Computed values

Compound	Symmetry	System	lab value	Method	Result
SrTiP2O8	C2/m, No. 12	-	-	LDA+U	calculated lowest direct bandgap 2.924 eV
Al$_4$GaN$_2$P$_3$	No. 119	-1.2% biaxial strain in the (001) plane	-	HSE06	calculated lowest direct bandgap 0.488 eV
InFrO$_2$	No. 122	+2% uniaxial strain along [100]	-	HSE06	calculated lowest direct bandgap 3.028 eV
ordered CdSe$_{0.8}$Te$_{0.2}$	No. 160	-	CdSe0.8Te0.2 (alloy, P63mc): band gap 1.56 eV (film, optical absorption)	r2SCAN+SOC	calculated lowest direct bandgap 0.207 eV
SnSi$_5$	No. 156	+1.5% biaxial strain in the (0001) plane	-	B3PW91	calculated lowest direct bandgap 1.375 eV
Cu$_2$BeSiTe$_4$	No. 121	-	-	HSE06	calculated lowest direct bandgap 1.097 eV; directionally averaged hole effective mass (harmonic mean) 0.248 mₑ
Al$_2$InP$_3$	No. 44	-1.2% biaxial strain in the (001) plane	-	HSE06	calculated lowest direct bandgap 2.330 eV
scheelite lanthanum orthoniobate	-	+1.6% biaxial strain in the (001) plane	unstrained LaNbO4 (monoclinic fergusonite, C2/c): band gap 4.35 eV (powder, UV-vis diffuse reflectance)	optB86b-vdW	calculated lowest direct bandgap 4.141 eV
CdZnLa$_2$Cs$_2$Se$_6$	No. 38	-	-	HSE06	calculated lowest direct bandgap 3.063 eV
LuYO$_3$	No. 62	-	-	LDA	calculated lowest direct bandgap 4.186 eV
BaCaAg2P2	P-3m1	-	-	HISS	calculated lowest direct bandgap 1.400 eV; directionally averaged hole effective mass (harmonic mean) 0.152 mₑ
ordered In$_{0.25}$Al$_{0.75}$As	No. 156	-	-	HISS	calculated lowest direct bandgap 2.242 eV
CsKCa2P2	P4mm	-	-	r²SCAN	calculated lowest direct bandgap 2.059 eV
Al$_2$Ga$_2$InN$_5$	No. 160	-	-	PBE0	calculated lowest direct bandgap 2.856 eV
SrZrO3	Pnma	+2.25% shear strain between [010] and [100]	-	HSE06	calculated lowest direct bandgap 5.326 eV
Na$_4$H$_2$O$_2$BrCl	No. 6	-1% uniaxial strain along [010]	-	CAM-B3LYP	calculated lowest direct bandgap 7.682 eV; strain energy per atom 0.302 meV per atom; uniaxial stress (+ tensile, − compressive) -0.636 GPa